{"compound": "B2 Mg1 O4", "space_group": "P21/c", "system": "temperature: 300", "method": "Boltzmann equation in r²SCAN", "mean lattice thermal conductivity in r2SCAN at 300 K [W/(m K)]": 3.57, "lattice thermal conductivity in its worst direction at 300 K by the Boltzmann equation in r2SCAN [W/(m K)]": 3.15, "ratio of the best direction's lattice thermal conductivity to the worst's at 300 K by the Boltzmann equation in r2SCAN": 1.22, "mean width of the phonons, as a share of their frequency, at 300 K by the Boltzmann equation in r2SCAN [%]": 2.32, "share of the lattice thermal conductivity that is tunnelling between modes at 300 K by the Boltzmann equation in r2SCAN [%]": 29.42}
{"compound": "V3MoO6", "space_group": "R32", "system": "temperature: 300", "method": "Boltzmann equation in r²SCAN", "remark": "without scattering by electrons or spins", "mean lattice thermal conductivity in r2SCAN at 300 K [W/(m K)]": 11.46, "lattice thermal conductivity in its worst direction at 300 K by the Boltzmann equation in r2SCAN [W/(m K)]": 9.06, "ratio of the best direction's lattice thermal conductivity to the worst's at 300 K by the Boltzmann equation in r2SCAN": 1.80}
{"compound": "Ba3 O26 Si4 Ta6", "space_group": "P-62m", "system": "temperature: 300", "method": "Boltzmann equation in r²SCAN", "mean lattice thermal conductivity in r2SCAN at 300 K [W/(m K)]": 3.46, "mean width of the phonons, as a share of their frequency, at 300 K by the Boltzmann equation in r2SCAN [%]": 2.33, "share of the lattice thermal conductivity that is tunnelling between modes at 300 K by the Boltzmann equation in r2SCAN [%]": 16.12}
{"compound": "Li1 Pm1 Te2", "space_group": "P3m1", "system": "temperature: 300", "method": "Boltzmann equation in r²SCAN", "mean lattice thermal conductivity in r2SCAN at 300 K [W/(m K)]": 4.15, "lattice thermal conductivity in its worst direction at 300 K by the Boltzmann equation in r2SCAN [W/(m K)]": 2.56, "ratio of the best direction's lattice thermal conductivity to the worst's at 300 K by the Boltzmann equation in r2SCAN": 1.92, "mean width of the phonons, as a share of their frequency, at 300 K by the Boltzmann equation in r2SCAN [%]": 2.21, "share of the lattice thermal conductivity that is tunnelling between modes at 300 K by the Boltzmann equation in r2SCAN [%]": 0.90}
{"compound": "Be1 O2 Zn1", "space_group": "Pna21", "system": "temperature: 300", "method": "Boltzmann equation in r²SCAN", "mean lattice thermal conductivity in r2SCAN at 300 K [W/(m K)]": 22.98, "lattice thermal conductivity in its worst direction at 300 K by the Boltzmann equation in r2SCAN [W/(m K)]": 20.71, "ratio of the best direction's lattice thermal conductivity to the worst's at 300 K by the Boltzmann equation in r2SCAN": 1.17, "mean width of the phonons, as a share of their frequency, in r2SCAN at 300 K [%]": 0.9, "share of the lattice thermal conductivity that is tunnelling between modes at 300 K by the Boltzmann equation in r2SCAN [%]": 1.62}
{"compound": "Ag2 Ge1 Mg1 O4", "space_group": "Pc", "system": "temperature: 300", "method": "Boltzmann equation in r²SCAN", "mean lattice thermal conductivity in r2SCAN at 300 K [W/(m K)]": 0.75, "lattice thermal conductivity in its worst direction at 300 K by the Boltzmann equation in r2SCAN [W/(m K)]": 0.66, "ratio of the best direction's lattice thermal conductivity to the worst's at 300 K by the Boltzmann equation in r2SCAN": 1.24, "mean width of the phonons, as a share of their frequency, in r2SCAN at 300 K [%]": 7.7, "share of the lattice thermal conductivity that is tunnelling between modes at 300 K by the Boltzmann equation in r2SCAN [%]": 49.41}
{"compound": "Gd3GaO", "space_group": "Pnma", "system": "temperature: 300", "method": "Boltzmann equation in r²SCAN", "remark": "without scattering by electrons or spins; metallic, and in good metals electrons carry most of the heat; the lattice part leaves out scattering by electrons, so may be too high", "mean lattice thermal conductivity in r2SCAN at 300 K [W/(m K)]": 2.15, "lattice thermal conductivity in its worst direction at 300 K by the Boltzmann equation in r2SCAN [W/(m K)]": 1.97, "ratio of the best direction's lattice thermal conductivity to the worst's at 300 K by the Boltzmann equation in r2SCAN": 1.25}
{"compound": "O6 Sc2 U1", "space_group": "P-31m", "system": "temperature: 300", "method": "Boltzmann equation in r²SCAN", "mean lattice thermal conductivity in r2SCAN at 300 K [W/(m K)]": 10.05, "lattice thermal conductivity in its worst direction at 300 K by the Boltzmann equation in r2SCAN [W/(m K)]": 9.59, "ratio of the best direction's lattice thermal conductivity to the worst's at 300 K by the Boltzmann equation in r2SCAN": 1.14, "mean width of the phonons, as a share of their frequency, in r2SCAN at 300 K [%]": 1.9, "share of the lattice thermal conductivity that is tunnelling between modes at 300 K by the Boltzmann equation in r2SCAN [%]": 4.23}
{"compound": "In2 S8 Zn5", "space_group": "P2", "system": "temperature: 300", "method": "Boltzmann equation in r²SCAN", "mean lattice thermal conductivity in r2SCAN at 300 K [W/(m K)]": 8.78, "lattice thermal conductivity in its worst direction at 300 K by the Boltzmann equation in r2SCAN [W/(m K)]": 7.51, "ratio of the best direction's lattice thermal conductivity to the worst's at 300 K by the Boltzmann equation in r2SCAN": 1.29, "mean width of the phonons, as a share of their frequency, at 300 K by the Boltzmann equation in r2SCAN [%]": 1.54, "share of the lattice thermal conductivity that is tunnelling between modes at 300 K by the Boltzmann equation in r2SCAN [%]": 1.46}
{"compound": "Ag2ZnSiS4", "space_group": "I-4", "system": "temperature: 300", "method": "Boltzmann equation in r²SCAN", "mean lattice thermal conductivity in r2SCAN at 300 K [W/(m K)]": 0.722, "lattice thermal conductivity in its worst direction at 300 K by the Boltzmann equation in r2SCAN [W/(m K)]": 0.60, "ratio of the best direction's lattice thermal conductivity to the worst's at 300 K by the Boltzmann equation in r2SCAN": 1.32, "mean width of the phonons, as a share of their frequency, at 300 K by the Boltzmann equation in r2SCAN [%]": 4.46, "share of the lattice thermal conductivity that is tunnelling between modes at 300 K by the Boltzmann equation in r2SCAN [%]": 17.84}
{"compound": "In1 Na1 Te4 Zn2", "space_group": "I-4", "system": "temperature: 300", "method": "Boltzmann equation in r²SCAN", "mean lattice thermal conductivity in r2SCAN at 300 K [W/(m K)]": 2.35, "lattice thermal conductivity in its worst direction at 300 K by the Boltzmann equation in r2SCAN [W/(m K)]": 2.06, "ratio of the best direction's lattice thermal conductivity to the worst's at 300 K by the Boltzmann equation in r2SCAN": 1.21, "mean width of the phonons, as a share of their frequency, at 300 K by the Boltzmann equation in r2SCAN [%]": 1.75, "share of the lattice thermal conductivity that is tunnelling between modes at 300 K by the Boltzmann equation in r2SCAN [%]": 3.01}
{"compound": "AgMg2GaTe4", "space_group": "I-4", "system": "temperature: 300", "method": "Boltzmann equation in r²SCAN", "mean lattice thermal conductivity in r2SCAN at 300 K [W/(m K)]": 2.87, "lattice thermal conductivity in its worst direction at 300 K by the Boltzmann equation in r2SCAN [W/(m K)]": 2.49, "ratio of the best direction's lattice thermal conductivity to the worst's at 300 K by the Boltzmann equation in r2SCAN": 1.23, "mean width of the phonons, as a share of their frequency, at 300 K by the Boltzmann equation in r2SCAN [%]": 1.58, "share of the lattice thermal conductivity that is tunnelling between modes at 300 K by the Boltzmann equation in r2SCAN [%]": 2.44}
{"compound": "Be1 Cu1 Ga1 Se3", "space_group": "I-42d", "system": "temperature: 300", "method": "Boltzmann equation in r²SCAN", "mean lattice thermal conductivity in r2SCAN at 300 K [W/(m K)]": 8.9, "lattice thermal conductivity in its worst direction at 300 K by the Boltzmann equation in r2SCAN [W/(m K)]": 7.31, "ratio of the best direction's lattice thermal conductivity to the worst's at 300 K by the Boltzmann equation in r2SCAN": 1.33, "mean width of the phonons, as a share of their frequency, at 300 K by the Boltzmann equation in r2SCAN [%]": 1.16, "share of the lattice thermal conductivity that is tunnelling between modes at 300 K by the Boltzmann equation in r2SCAN [%]": 2.48}
{"compound": "Cu1 Ga1 Mg2 S4", "space_group": "Pmn21", "system": "temperature: 300", "method": "Boltzmann equation in r²SCAN", "mean lattice thermal conductivity in r2SCAN at 300 K [W/(m K)]": 5.4, "lattice thermal conductivity in its worst direction at 300 K by the Boltzmann equation in r2SCAN [W/(m K)]": 4.82, "ratio of the best direction's lattice thermal conductivity to the worst's at 300 K by the Boltzmann equation in r2SCAN": 1.21, "mean width of the phonons, as a share of their frequency, at 300 K by the Boltzmann equation in r2SCAN [%]": 2.25, "share of the lattice thermal conductivity that is tunnelling between modes at 300 K by the Boltzmann equation in r2SCAN [%]": 3.76}
{"compound": "ZnGeAsP", "space_group": "Cc", "system": "temperature: 300", "method": "Boltzmann equation in r²SCAN", "mean lattice thermal conductivity in r2SCAN at 300 K [W/(m K)]": 22.0, "lattice thermal conductivity in its worst direction at 300 K by the Boltzmann equation in r2SCAN [W/(m K)]": 20.77, "ratio of the best direction's lattice thermal conductivity to the worst's at 300 K by the Boltzmann equation in r2SCAN": 1.13, "mean width of the phonons, as a share of their frequency, at 300 K by the Boltzmann equation in r2SCAN [%]": 0.71, "share of the lattice thermal conductivity that is tunnelling between modes at 300 K by the Boltzmann equation in r2SCAN [%]": 0.36}
{"compound": "Mg1 N2 Ti1", "space_group": "P2/c", "system": "temperature: 300", "method": "Boltzmann equation in r²SCAN", "mean lattice thermal conductivity in r2SCAN at 300 K [W/(m K)]": 5.56, "lattice thermal conductivity in its worst direction at 300 K by the Boltzmann equation in r2SCAN [W/(m K)]": 3.85, "ratio of the best direction's lattice thermal conductivity to the worst's at 300 K by the Boltzmann equation in r2SCAN": 1.80, "mean width of the phonons, as a share of their frequency, at 300 K by the Boltzmann equation in r2SCAN [%]": 5.60, "share of the lattice thermal conductivity that is tunnelling between modes at 300 K by the Boltzmann equation in r2SCAN [%]": 13.05}
{"compound": "MnTaO4", "space_group": "P21/c", "system": "temperature: 300", "method": "Boltzmann equation in r²SCAN", "remark": "without scattering by spins", "mean lattice thermal conductivity in r2SCAN at 300 K [W/(m K)]": 5.11, "lattice thermal conductivity in its worst direction at 300 K by the Boltzmann equation in r2SCAN [W/(m K)]": 4.52, "ratio of the best direction's lattice thermal conductivity to the worst's at 300 K by the Boltzmann equation in r2SCAN": 1.29}
{"compound": "thortveitite (Sc2Si2O7)", "system": "temperature: 300", "method": "Boltzmann equation in r²SCAN", "mean lattice thermal conductivity in r2SCAN at 300 K [W/(m K)]": 9.68, "lattice thermal conductivity in its worst direction at 300 K by the Boltzmann equation in r2SCAN [W/(m K)]": 8.76, "ratio of the best direction's lattice thermal conductivity to the worst's at 300 K by the Boltzmann equation in r2SCAN": 1.19, "mean width of the phonons, as a share of their frequency, at 300 K by the Boltzmann equation in r2SCAN [%]": 1.82, "share of the lattice thermal conductivity that is tunnelling between modes at 300 K by the Boltzmann equation in r2SCAN [%]": 4.33, "expt.": "thermal conductivity 9.3 W/(m K) (polycrystal, 295 K, steady-state thermoreflectance)"}
{"compound": "Hf1 O4 Sn1", "space_group": "P2/c", "system": "temperature: 300", "method": "Boltzmann equation in r²SCAN", "mean lattice thermal conductivity in r2SCAN at 300 K [W/(m K)]": 16.0, "lattice thermal conductivity in its worst direction at 300 K by the Boltzmann equation in r2SCAN [W/(m K)]": 12.68, "ratio of the best direction's lattice thermal conductivity to the worst's at 300 K by the Boltzmann equation in r2SCAN": 1.44, "mean width of the phonons, as a share of their frequency, at 300 K by the Boltzmann equation in r2SCAN [%]": 1.09, "share of the lattice thermal conductivity that is tunnelling between modes at 300 K by the Boltzmann equation in r2SCAN [%]": 1.91}
{"compound": "Cd1 Cu2 S4 Si1", "space_group": "I-42m", "system": "temperature: 300", "method": "Boltzmann equation in r²SCAN", "mean lattice thermal conductivity in r2SCAN at 300 K [W/(m K)]": 4.31, "lattice thermal conductivity in its worst direction at 300 K by the Boltzmann equation in r2SCAN [W/(m K)]": 3.45, "ratio of the best direction's lattice thermal conductivity to the worst's at 300 K by the Boltzmann equation in r2SCAN": 1.37, "mean width of the phonons, as a share of their frequency, in r2SCAN at 300 K [%]": 3.4, "share of the lattice thermal conductivity that is tunnelling between modes at 300 K by the Boltzmann equation in r2SCAN [%]": 3.18}
{"compound": "Sn5 Te6", "space_group": "C2/m", "system": "temperature: 300", "method": "Boltzmann equation in r²SCAN", "remark": "without scattering by electrons; metallic, and in good metals electrons carry most of the heat; the lattice part leaves out scattering by electrons, so may be too high", "mean lattice thermal conductivity in r2SCAN at 300 K [W/(m K)]": 1.12, "lattice thermal conductivity in its worst direction at 300 K by the Boltzmann equation in r2SCAN [W/(m K)]": 0.93, "ratio of the best direction's lattice thermal conductivity to the worst's at 300 K by the Boltzmann equation in r2SCAN": 1.51}
{"compound": "Cu1 O3 Ta1", "space_group": "R-3c", "system": "temperature: 300", "method": "Boltzmann equation in r²SCAN", "mean lattice thermal conductivity in r2SCAN at 300 K [W/(m K)]": 4.32, "lattice thermal conductivity in its worst direction at 300 K by the Boltzmann equation in r2SCAN [W/(m K)]": 4.12, "ratio of the best direction's lattice thermal conductivity to the worst's at 300 K by the Boltzmann equation in r2SCAN": 1.14, "mean width of the phonons, as a share of their frequency, in r2SCAN at 300 K [%]": 5.0, "share of the lattice thermal conductivity that is tunnelling between modes at 300 K by the Boltzmann equation in r2SCAN [%]": 14.01}
{"compound": "chalcopyrite CuGaS2", "system": "temperature: 300", "method": "Boltzmann equation in r²SCAN", "mean lattice thermal conductivity in r2SCAN at 300 K [W/(m K)]": 11.02, "lattice thermal conductivity in its worst direction at 300 K by the Boltzmann equation in r2SCAN [W/(m K)]": 10.52, "ratio of the best direction's lattice thermal conductivity to the worst's at 300 K by the Boltzmann equation in r2SCAN": 1.14, "mean width of the phonons, as a share of their frequency, at 300 K by the Boltzmann equation in r2SCAN [%]": 2.78, "share of the lattice thermal conductivity that is tunnelling between modes at 300 K by the Boltzmann equation in r2SCAN [%]": 1.53, "expt.": "thermal conductivity 9.3 W/(m K) (295 K)"}
{"compound": "SrMgCl4", "space_group": "P2/c", "system": "temperature: 300", "method": "Boltzmann equation in r²SCAN", "mean lattice thermal conductivity in r2SCAN at 300 K [W/(m K)]": 0.90, "lattice thermal conductivity in its worst direction at 300 K by the Boltzmann equation in r2SCAN [W/(m K)]": 0.78, "ratio of the best direction's lattice thermal conductivity to the worst's at 300 K by the Boltzmann equation in r2SCAN": 1.42, "mean width of the phonons, as a share of their frequency, at 300 K by the Boltzmann equation in r2SCAN [%]": 6.70, "share of the lattice thermal conductivity that is tunnelling between modes at 300 K by the Boltzmann equation in r2SCAN [%]": 32.00}